HSE06 gives trigonal In2Sc4O9 in P-3c1 a calculated min. direct gap of 5.56 eV, a calculated SOC-corrected band gap of 5.40 eV and an energy above the convex hull of competing phases of 41 meV atom⁻¹.
HSE06 gives Ag2ZnGeTe4 in I-42m a calculated min. direct gap of 0.32 eV and a calculated SOC-corrected band gap of 0.06 eV.
HSE06 predicts that monoclinic Cs3BS3 in P21/c has a calculated min. direct gap of 3.55 eV, a calculated SOC-corrected band gap of 3.53 eV, a density of 3.43 g cm⁻³ and an energy above the convex hull of competing phases of -115 meV atom⁻¹.
HSE06 gives SrSeO4 in P21/c a calculated min. direct gap of 5.94 eV and a calculated SOC-corrected band gap of 5.92 eV.
HSE06 predicts that spinel Mg2SiO4 has a calculated min. direct gap of 7.00 eV, a density of 3.57 g cm⁻³ and an energy above the convex hull of competing phases of 67 meV atom⁻¹. In the lab, it shows a density of 3.55 g/cm³ (γ spinel, 298 K, magnesium end-member). In the lab, Mg2SiO4 (forsterite, olivine, Pnma) shows a band gap of 8.8 eV (approximate).
HSE06 predicts that M'-YTaO4 in P2/c has a calculated min. direct gap of 6.11 eV and a calculated SOC-corrected band gap of 5.68 eV. Measurements on it find an optical gap of 5.1 eV (at an unstated temperature, from absorption and luminescence, on a powder). Measurements on YTaO4 (C2/c) find an optical gap of 5.0 eV (single crystal, absorption edge from Tauc plots of polarized transmittance).
HSE06 predicts that orthorhombic InLaO3 in Ibca has a calculated min. direct gap of 3.18 eV.
HSE06 gives tetragonal CaKAs in P4/nmm a calculated min. direct gap of 2.26 eV and a calculated SOC-corrected band gap of 2.06 eV.
HSE06 gives rhombohedral LaKO2 in R-3m a calculated min. direct gap of 5.23 eV.
HSE06 predicts that monoclinic MnBO3 in C2/c has a calculated min. direct gap of 2.81 eV and a density of 4.16 g cm⁻³.
HSE06 gives tetragonal MgAg2SiTe4 in I-4 a calculated min. direct gap of 1.80 eV, a calculated SOC-corrected band gap of 1.58 eV, a density of 5.14 g cm⁻³ and an energy above the convex hull of competing phases of -6 meV atom⁻¹.
HSE06 gives chalcopyrite GaAgSe2 a calculated min. direct gap of 1.43 eV and a calculated SOC-corrected band gap of 1.37 eV. Measurements on it find a band gap of 1.83 eV (polycrystal, 10 K, photoluminescence) and a band gap of 1.83 eV.
HSE06 predicts that rhombohedral AlSbO3 in R3m has a calculated min. direct gap of 4.26 eV and a calculated SOC-corrected band gap of 4.23 eV.
HSE06 gives monoclinic BiSbTe3 in P2/m a calculated min. direct gap of 0.63 eV and a calculated SOC-corrected band gap of 0.14 eV.
HSE06 predicts that orthorhombic AlY3O6 in Cmc21 has a calculated min. direct gap of 6.24 eV.
HSE06 predicts that BaLa2ZnO5 in I4/mcm has a calculated min. direct gap of 4.94 eV, a density of 6.76 g cm⁻³ and an energy above the convex hull of competing phases of 11 meV atom⁻¹.
HSE06 predicts that tetragonal Ag4SiO4 in P42/n has a calculated min. direct gap of 2.38 eV and a calculated SOC-corrected band gap of 1.78 eV.
HSE06 gives orthorhombic HoClF2 in Pnma (remark: 4f levels left out) a calculated min. direct gap of 6.97 eV.
HSE06 gives orthorhombic Zn3Sr2O5 in Immm a calculated min. direct gap of 2.61 eV.
HSE06+D3 gives Ag2HgGeTe2Se2 in C2 a calculated min. direct gap of 0.65 eV, a calculated SOC-corrected band gap of 0.49 eV, a density of 6.80 g cm⁻³ and an energy above the convex hull of competing phases of 44 meV atom⁻¹.
HSE06 gives rhombohedral Sb2Te2S in R-3m a calculated min. direct gap of 0.46 eV and a calculated SOC-corrected band gap of 0.15 eV.
HSE06 predicts that tetragonal SnZn2S4 in I-42m has a calculated min. direct gap of 2.82 eV and a calculated SOC-corrected band gap of 2.81 eV.
HSE06 gives Sr2Zr7O16 in R-3 a calculated min. direct gap of 5.83 eV.
HSE06 gives orthorhombic TaCaO2N in Pna21 a calculated min. direct gap of 3.11 eV, a density of 7.21 g cm⁻³ and an energy above the convex hull of competing phases of 51 meV atom⁻¹. When TaCaO2N (perovskite, Pnma) is measured, the band gap is 2.4 eV.
HSE06 gives orthorhombic Ti3Ba4O10 in Cmce a calculated min. direct gap of 4.18 eV.
HSE06 predicts that delafossite NbCuN2 has a calculated min. direct gap of 1.46 eV and a calculated SOC-corrected band gap of 1.12 eV. In the lab, NbCuN2 (R-3m) shows an optical gap of 1.3 eV (optical absorption onset).
HSE06 predicts that CaTa4O11 in P6322 has a calculated min. direct gap of 5.22 eV. Experimentally, it has a band gap of 4.5 eV (optical transmission).
r2SCAN+U gives orthorhombic FeDyO3 (remark: 4f levels left out) a calculated min. direct gap of 2.68 eV. Measurements on FeDyO3 (Pnma) find a band gap of 2.1 eV (nanostructure).
HSE06 gives MgGaAlTe4 in I-4 a calculated min. direct gap of 2.49 eV and a calculated SOC-corrected band gap of 1.95 eV.
HSE06 predicts that monoclinic PdLu2O4 in P21/c has a calculated min. direct gap of 3.29 eV.
HSE06 gives double perovskite WCaBa2O6 in Fm-3m a calculated min. direct gap of 4.32 eV. Measurements on WCaBa2O6 (I4/m) find a band gap of 3.6 eV (powder, diffuse reflectance).
r2SCAN+U gives monoclinic SnMnNa2O4 in P2/m a calculated min. direct gap of 1.04 eV.